4H-germanium [#194]
functional: DFT (PBE)
theoretical density: 5.058 g/cc
mean nearest-neighbour distance: 2.488 Å
cell parameter a: 4.066 Å
c-axis length: 13.32 Å
d$_{min}$(Ge–any atom): 2.485 Å
experiment: a = 3.99, c = 13.107 Å (4-layer polytype, powder X-ray diffraction refinement); Ge (diamond, Fd-3m): density 5.35 g/cm³ (293 K)

W$_2$VGe$_2$Si$_4$ [#12]
functional: PET-OMAD-S (machine-learned potential)
average volume per atom: 13.6 Å^3/atom